K3Mo10O30 (C2/m): theory against experiment

### Volume
| source | value | notes |
|---|---|---|
| vdW-DF-cx | 14.21 Å³/atom | calculated |
| r2SCANh | 14.12 Å³/atom | calculated |
| GGA-PBE | 15.06 Å³/atom | calculated |
| SCAN | 14.07 Å³/atom | calculated |
| LAK | 14.21 Å³/atom | calculated |
| HSEsol | 13.99 Å³/atom | calculated |
| BEEF-vdW | 15.12 Å³/atom | calculated |
| PBE0 | 14.53 Å³/atom | calculated |
| optB88-vdW | 14.19 Å³/atom | calculated |
| GGA-PBEsol | 14.25 Å³/atom | calculated |
| DFT-LDA | 13.33 Å³/atom | calculated |
| r2SCAN+rVV10 | 13.78 Å³/atom | calculated |
| HSE | 14.54 Å³/atom | calculated |
| r²SCAN | 14.2 Å³/atom | calculated |
| measured | 14.08 Å³/atom | diffraction |